formula; space group; system; method; remark; calculated largest Eg near the Fermi energy [eV]; calculated energy separation between the highest filled and lowest empty states [eV]; observed
rhombohedral ordered Cd0.5Zn0.5Se0.5Te0.5; R3m, No. 160; neutral Zn_Te defect, 28-atom cell; HSE; -; 0.746; 0.746; -
Ga5AlP5Sb; Pmm2; -; HSE; -; 1.593; 1.593; -
Ruddlesden-Popper Sr2TiO4; I4/mmm; -; HISS; -; 4.274; 4.274; band gap 3.33 eV (Ruddlesden-Popper n=1 layered perovskite, tetragonal, powder, UV-Vis diffuse reflectance)
tetragonal ordered Cd0.2Zn0.8S0.2Se0.8; I-4m2, No. 119; neutral H_i defect, 30-atom cell; GGA-PBEsol; doubtful: the moment doesn't fit the electron count, so bands are partly filled on this k-mesh; 0.963; 0.000; -